First-principles data

## Na2Ca5O5 (I4/mmm), wavelength: 633, thickness: 10
r²SCAN results
ΔR between polarizations at 633 nm: 34 points

## Zr6OsBi2 (#189)
GGA-PBEsol results
electron-phonon-coupling-weighted log-average phonon energy: 8.2 meV
λL (clean limit): 93 nm
superconducting coherence length in the clean limit: 30 nm
spread of SC gap Δ(k) over the FS: 48 %
electron–phonon coupling constant times mean square phonon energy: 141 meV²

## Li4WO5 (#79)
r²SCAN results
theoretical density: 5.48 g cm⁻³
energy above the convex hull of competing phases: 30 meV per atom
E_coh per atom: 5.21 eV/atom

## In3SnPSe3 (#156)
rev-vdW-DF2 results
theoretical density: 5.22 g cm⁻³
energy above the convex hull of competing phases: 64 meV per atom

## Cd5Si5Sb2As8 (#82)
r²SCAN results
theoretical density: 5.11 g cm⁻³
energy above the convex hull of competing phases: 25 meV per atom
E_coh per atom: 2.99 eV/atom

## RbCu2VS4 (#40)
r²SCAN results
cell volume per atom: 22.9 Å3/atom
expt.: volume 22.71 Å³/atom (293 K, diffraction)

## Rb2O2 (Immm)
r²SCAN results
theoretical density: 3.81 g cm⁻³
energy above the convex hull of competing phases: -93 meV per atom
E_coh per atom: 2.92 eV/atom
expt.: density 3.65 g/cm³ (orthorhombic)

## YTh3 (#166), element: Y
PBEsol, harmonic results
lowest Γ-point optical phonon frequency (PBEsol, negative if imaginary): 37 cm⁻¹
PBEsol maximum zone-center phonon frequency without the nonanalytic term: 123 cm⁻¹
min ωph(q) over cell-doubling q (PBEsol, < 0 if imaginary): 21 cm⁻¹
PBEsol frequency of the most unstable phonon mode (negative, or 0 if no mode is unstable): 0 cm⁻¹
highest phonon frequency calculated with PBEsol: 138 cm⁻¹
average phonon frequency (PBEsol): 83 cm⁻¹

## NaLiO (#194)
HSE results
calculated band gap: 4.83 eV

## LiYCu2As2 (#164)
r²SCAN results
E_form: -0.82 eV/atom

## MgZr(CN2)3 (#182)
r²SCAN results
theoretical density: 2.60 g cm⁻³
E_coh per atom: 5.98 eV/atom

## BaAu2GeSe4 (#23)
GGA-PBE results
theoretical density: 6.53 g cm⁻³
energy above the convex hull of competing phases: -14 meV per atom
E_coh per atom: 3.47 eV/atom

## WTeO6 (R-3)
r²SCAN results
E_form: -1.60 eV/atom

## BiThTe (I4/mmm)
GGA-PBEsol results
ρ(300 K): 24.4 μΩ cm

## V2O5 (#26)
r²SCAN results
static relative permittivity: 19.9
expt.: V2O5 (Pmmn): static permittivity 14

## SrNb2S4 (#44), temperature: 300
GGA-PBEsol results
lattice thermal conductivity along the most conductive direction at 300 K from the Boltzmann transport equation with PBEsol: 14.05 W/(m K)
smallest eigenvalue of the κ_lat tensor at T = 300 K (PBEsol): 5.64 W/(m K)
lattice thermal conductivity anisotropy ratio (max/min) at 300 K in PBEsol: 2.5
average lattice thermal conductivity of the isotopically pure crystal at 300 K (BTE, PBEsol): 10.09 W/(m K)
average fractional linewidth Γ/ω at T = 300 K from the phonon BTE with PBEsol force constants: 0.7 %
thermal-conductivity-weighted median phonon mean free path Λ50 at 300 K (Boltzmann transport, PBEsol): 45.6 nm

## NaPd3H2 (#65)
r²SCAN results
theoretical density: 8.36 g cm⁻³
E_coh per atom: 3.20 eV/atom
electronic DOS g(EF): 0.238 per eV per atom

## alpha-PbO2-type ZnF2
r²SCAN results
theoretical density: 5.05 g cm⁻³
energy above the convex hull of competing phases: -2556 meV per atom
E_coh per atom: 3.66 eV/atom
expt.: ZnF2 (P42/mnm): density 5 g/cm³ (298 K), cohesive energy 3.63 eV per atom (heats of formation)

## NaPa3O8 (C2/m), gap: HSE06, wavelength: 589, thickness: 500
r²SCAN+rVV10 with independent particles and HSE06's gap, at long wavelengths results
zero-frequency IPA refractive index n(0): 2.18
static birefringence Δn (IPA): 0.073

## half-Heusler LiCdSb
HSE results
calculated band gap: 0.61 eV

## Nb2Sb2S4F (#166)
vdW-DF-cx results
net spin moment: 0.00 μ_B/atom

## Al2TeO6 (#162)
r²SCAN+rVV10 with independent particles and G0W0's gap, where absorption reaches 1 per μm results
absorption onset (α = 1 μm⁻¹): 4.70 eV

## TaO2F (#9)
r²SCAN+rVV10 results
net spin moment: 0.00 μ_B/atom

## monoclinic wolframite ScNbO4
r²SCAN results
calculated band gap: 3.98 eV
expt.: band gap 4.8 eV (monoclinic wolframite-type, powder, UV-vis diffuse reflectance)

## SrZnN (P4/nmm)
rev-vdW-DF2 results
E_form: -0.46 eV/atom

## Li2Cd2In (#166)
r²SCAN, for the best-conducting or the mean polarisation results
energy of the first plasmon for the polarisation of highest conductivity or averaged over polarisations: 9.32 eV

## Sr3YCu3O8 (#107)
r²SCAN results
cell volume per atom: 13.0 Å3/atom

## CsSn2Br5 (#46)
r²SCAN+rVV10 results
E_form: -1.18 eV/atom

## Ca2LuAsO6 (R-3)
G0W0 with spin-orbit coupling results
calculated band gap: 6.40 eV

## Cr2Be3B (#194)
GGA-PBEsol results
lowest optical phonon frequency at Γ: 255 cm⁻¹
highest zone-centre vibrational wavenumber excluding the longitudinal-optical (LO) shift: 933 cm⁻¹
r.m.s. frequency √⟨ω²⟩ of the vibrational modes: 514 cm⁻¹

## NaLi3Zr2N4 (#156)
HSE results
calculated Eg (direct): 2.30 eV

## BiSb3O6 (P1)
PBEsol, on the structure from rev-vdW-DF2 results
ε∞ (PBEsol): 5.4